DFT results

[DFT (r2SCAN)] Ca3 In1 Pt8 (space group R3m), cadmium-on-indium substitution (CdIn), 1/4 substitution: lattice parameter a = 5.387 angstrom, cell parameter along the c axis = 26.40 angstrom, average distance from the dopant site to its 16 nearest neighbors = 3.174 angstrom, ΔV/V (per-atom volumes) = -0.106 %
[DFT (r2SCAN)] Fe1 Ir1 O4 (space group I41md), manganese-on-iron substitution (MnFe), 1/4 substitution: lattice parameter a = 6.278 angstrom, cell parameter along the c axis = 6.046 angstrom, average distance from the dopant site to its 6 nearest neighbors = 1.901 angstrom
[DFT-PBEsol] PuSF (space group P4/nmm): lattice parameter a = 4.366 angstrom, cell parameter along the c axis = 6.027 angstrom, density ρ = 8.531 g/cm^3, average distance from each atom to its closest neighbor = 2.642 angstrom, average distance from S to its 4 nearest neighbors = 2.684 angstrom
[hybrid DFT (HSE06)] Br1 I2 Na3 (space group I4/mmm): lattice parameter a = 4.486 angstrom, cell parameter along the c axis = 18.94 angstrom, density ρ = 3.510 g/cm^3, average distance from each atom to its closest neighbor = 3.067 angstrom, shortest interatomic distance = 2.992 angstrom
[r²SCAN+D3(BJ)] arsenic (space group P-3m1): lattice parameter a = 3.582 angstrom, cell parameter along the c axis = 4.509 angstrom; vs measured: As (P-3m1): a = 3.61 Å (film, 1 layer, low-energy electron diffraction)
[DFT (r2SCAN)] ordered Ta0.25Nb0.75As0.5P0.5 (space group P1), titanium-on-niobium substitution (TiNb) (next to 2 As and 4 P), 1/9 substitution: lattice parameter a = 3.382 angstrom, cell parameter along the b axis = 6.269 angstrom, cell parameter along the c axis = 6.801 angstrom, average distance from the dopant site to its 6 nearest neighbors = 2.560 angstrom, ΔV/V (per-atom volumes) = -0.194 %
[r²SCAN+D3(BJ)] ordered MoS0.6Se1.4 (space group Cm): lattice parameter a = 15.97 angstrom, cell parameter along the b axis = 3.264 angstrom, cell parameter along the c axis = 11.35 angstrom
[DFT (r2SCAN)] ordered Mg0.5Hg0.5Se0.5Te0.5 (space group Pmm2), phosphorus-on-tellurium substitution (PTe), 1/8 substitution: lattice parameter a = 4.437 angstrom, cell parameter along the b axis = 4.405 angstrom, cell parameter along the c axis = 6.231 angstrom, average distance from the dopant site to its 4 nearest neighbors = 2.477 angstrom, ΔV/V (per-atom volumes) = -2.048 %
[DFT (r2SCAN)] Al1 Mn1 Si1 (space group P4/nmm), lead-on-aluminum substitution (PbAl), 1/8 substitution: lattice parameter a = 3.842 angstrom, cell parameter along the c axis = 5.887 angstrom, average distance from the dopant site to its 9 nearest neighbors = 2.781 angstrom, ΔV/V (per-atom volumes) = 3.962 %
[DFT (r2SCAN)] ordered CdS0.5Te0.5 (space group Cm): lattice parameter a = 16.24 angstrom, cell parameter along the b axis = 4.418 angstrom, cell parameter along the c axis = 7.578 angstrom
[DFT (r2SCAN)] HP2-silicon disulfide, tellurium-on-silicon substitution (TeSi) (site 2 of 3), 1/12 substitution: lattice parameter a = 7.526 angstrom, cell parameter along the b axis = 7.488 angstrom, cell parameter along the c axis = 15.47 angstrom, average distance from the dopant site to its 4 nearest neighbors = 2.528 angstrom, ΔV/V (per-atom volumes) = 4.446 %
[DFT (r2SCAN)] In5 Rh2 Zn1 (space group P42/m): lattice parameter a = 6.903 angstrom, cell parameter along the c axis = 7.203 angstrom
[DFT (r2SCAN)] ordered Ge1.5Si1.5N4 (space group P3): lattice parameter a = 7.974 angstrom, cell parameter along the c axis = 5.791 angstrom
[DFT-PBEsol] S2 Sm1 Tl1 (space group R-3m): lattice parameter a = 4.084 angstrom, cell parameter along the c axis = 21.56 angstrom; vs measured: a = 4.13, c = 22.25 Å (alpha-NaFeO2 type)
[DFT (r2SCAN)] Ca1 O4 V2 (space group Cmcm), cadmium-on-vanadium substitution (Cd_{V}), 1/12 substitution: lattice parameter a = 3.050 angstrom, cell parameter along the b axis = 9.810 angstrom, cell parameter along the c axis = 10.03 angstrom, average distance from the dopant site to its 6 nearest neighbors = 2.253 angstrom, ΔV/V (per-atom volumes) = 1.657 %
[DFT (r2SCAN)] As1 Br2 Cl1 Sr3 (space group P4/mmm): lattice parameter a = 6.167 angstrom, cell parameter along the c axis = 6.274 angstrom